Simulation summary

Li₂CeP₂ in P3̄m1; r2SCAN meta-GGA; K0 58 GPa
Sc₁₂Cu₅In in Immm; r2SCAN meta-GGA; K0 75 GPa
Co₃CdN in Pm3̄m; r2SCAN meta-GGA; K0 200 GPa
Nb₃N₂ in Immm; r2SCAN+rVV10; K0 282 GPa
Mo₃I₈ in P2₁/c; r2SCAN+rVV10; K0 14 GPa
Ti₄AgIn in Cmmm; r2SCAN meta-GGA; K0 109 GPa
Pd₃Se₂ in Cmcm; r2SCAN meta-GGA; K0 128 GPa
Hf₂CP in P6₃/mmc; r2SCAN meta-GGA; K0 192 GPa
YIn₃S₆ in P2₁/m; r2SCAN+rVV10; K0 76 GPa
LiPd₃ in Pm3̄m; r2SCAN meta-GGA; K0 134 GPa
NiPtAl₂ in P4/mmm; r2SCAN meta-GGA; K0 190 GPa
SrRu2Ga2C in P4/mmm; r2SCAN meta-GGA; K0 138 GPa
Pd₂Bi₃Se in P3̄m1; r2SCAN+rVV10; K0 57 GPa
NiV3O8 in P1; r2SCAN+U; K0 149 GPa
RhPSe in P2₁3; r2SCAN meta-GGA; K0 159 GPa
CaAl4O7 in C2/c; r2SCAN meta-GGA; K0 123 GPa; vs measured: bulk modulus 123 GPa (single crystal, high-pressure synchrotron single-crystal X-ray diffraction)
Ag₂CuTaTe₄ in P4̄2m; r2SCAN+rVV10; K0 27 GPa
HoRh₆Sb₄ in P6̄m2; r2SCAN meta-GGA; K0 169 GPa
FeAlB in Cmcm; r2SCAN meta-GGA; K0 180 GPa
RbCaAs in P4/nmm; r2SCAN+rVV10; K0 24 GPa
Co3NiSi8 in Pm-3m; r2SCAN meta-GGA; K0 195 GPa
ScPt₆Sb in P4/mmm; r2SCAN meta-GGA; K0 214 GPa
CdTiO₃ in Pna2₁; r2SCAN meta-GGA; K0 169 GPa; vs measured: CdTiO3 (phase not stated): bulk modulus 214 GPa
ThRh₃B in Pm3̄m; r2SCAN meta-GGA; K0 206 GPa
DyMn₂O₆ in P3̄1m; r2SCAN meta-GGA; K0 176 GPa
Zr₆CoAl₂ in P6̄2m; r2SCAN meta-GGA; K0 109 GPa
Ga₂V₃O₈ in P6₃mc; r2SCAN meta-GGA; K0 193 GPa
MnSiO3 in C2/c; r2SCAN meta-GGA; K0 94 GPa; vs measured: bulk modulus 88 GPa (clinopyroxene HP-C2/c, high-pressure phase)
Mg₄OF₆ in P4₂/nmc; r2SCAN meta-GGA; K0 115 GPa
CeCo₂Si₂ in I4/mmm; r2SCAN meta-GGA; K0 129 GPa
Tl₂Te₃O₇ in P1̄; r2SCAN meta-GGA; K0 24 GPa
ZrPdSi in Pnma; DFT (PBEsol); K0 178 GPa